Simulation summary

crystal, symmetry, case, method, volume [Å³ per atom], observed
trigonal CaZrSeO6, #149, -, PET-OMAD-S+D3(BJ) (machine-learned potential), 12.5, -
Ti4CoAu, P4/mmm, -, MACE-MPA-0 (machine-learned potential), 15.7, -
orthorhombic BaZn2Si, #59, -, DFT (r2SCAN), 22.3, -
cubic V3Co, #223, +2% [110] uniaxial strain, DFT-PBEsol, 12.2, -
Ti3Al, P63/mmc, -, EAM (force field), 17.2, "volume = 16.72 Å³/atom (300 K, diffraction)"
rhombohedral Mg2RhCuO6, #146, +3% [11-20] uniaxial strain, DFT (r2SCAN), 10.0, -
Hf3Zr3CoSb2, P-62m, -, DFT (r2SCAN), 20.8, -
cubic TiTaFeCo, #216, (001) in-plane biaxial strain of -2%, EAM (force field), 13.9, -
trigonal In5AlP4As2, #156, (11-20) in-plane biaxial strain of +3%, SevenNet-0+D3(BJ) (machine-learned potential), 26.3, -
hexagonal Cr2MoVN4, #187, (0001) in-plane biaxial strain of -2.25%, DFT (r2SCAN), 8.4, -
rhombohedral Sn2Ge3SSe4, #160, (10-10) in-plane biaxial strain of +1.2%, DFT-PBEsol, 23.4, -
tetragonal ordered Ga0.2Al0.8N, #87, -3% [100] uniaxial strain, DFT (r2SCAN), 8.3, -
beta-oxygen (O), -, under an applied pressure of 1.5 GPa, optB88-vdW, 13.0, -
Ag4Ga4SeSTe6, Pm, -, PET-MAD-S 1.6 (machine-learned potential), 24.2, -
TiPdGe, P-62m, +1% uniaxial strain along [1-100], DFT-PBEsol, 15.3, "unstrained TiPdGe (P-62m): volume = 15.52 Å³/atom (293 K, diffraction)"
V5Cr3, P4/mmm, -1% uniaxial strain along [110], DFT-PBEsol, 12.1, -